[r²SCAN] hexagonal sodium cobalt selenide (Na6CoSe4) in P6_3mc, no. 186, neutral selenium vacancy defect (VSe) (7-fold site), 44 atoms/cell (remark: doubtful: the moment doesn't fit the electron count, so bands are partly filled on this k-mesh): theoretical widest gap near the Fermi level = 0.291 eV, theoretical gap between filled and empty levels = 0.000 eV
[HSE] α-Sn in Fd-3m, Mo substituting for Sn, 1 in 32: net spin moment of the cell = 2.002 μB, largest spin moment on one atom = 2.126 μB
[N12] rhombohedral CaMgY2Au4 intermetallic in R-3m, no. 166: density of states within about 0.4 eV of the Fermi level = 0.569 states/eV per atom
[r²SCAN] MgZr2Ti in P4/mmm, (110) surface, 4.3 Å film: work function = 3.55 eV
[r²SCAN] scheelite-type YVO4 in I4_1/a, no. 88, neutral yttrium vacancy defect (Va_Y), relative to the pure elements, supercell of 24 atoms: defect formation energy = 15.77 eV
[r²SCAN] BaZnGa2Al in I-4m2, neutral Al interstitial, 25-atom cell: density of states within about 0.4 eV of the Fermi level = 0.265 states/eV per atom
[EAM (force field)] A15 Ta3Au in Pm-3n: volume = 18.9 Å³ per atom [experimental value: volume = 17.78 Å³/atom (diffraction)]
[HSE] (100)-oriented tetragonal La2NBi surface in P4/nmm, no. 129, t_film = 4.8 Å: theoretical smallest direct gap = 1.112 eV
[r²SCAN] ZrTa2 in P63/mmc, Ti substituting for Ta (6-fold site), 1 in 24: lattice constant a = 5.568 Å, lattice constant c = 8.946 Å, mean distance from the doped site to its 6 nearest neighbours = 2.757 Å, change in volume per atom = -0.206 %
[AM05] monoclinic Sn4S6SeTe in Cm, no. 8, indium-on-tin substitution (InSn) (next to 5 S and 1 Te), site fraction 1/8: net spin moment of the cell = 0.974 μB, largest spin moment on one atom = 0.445 μB
[TM] purple plague (AuAl2) in Fm-3m, no. 225, hafnium-on-gold substitution (HfAu), 25% Hf-doped (remark: doubtful: the k-mesh, or the interpolation on it, may be too coarse): density of states within about 0.4 eV of the Fermi level = 0.401 states/eV per atom
[GGA-PBEsol] trigonal Sc2AuGa3 intermetallic in P3m1, no. 156, (11-20) surface, t_film = 6.5 Å: work function = 4.32 eV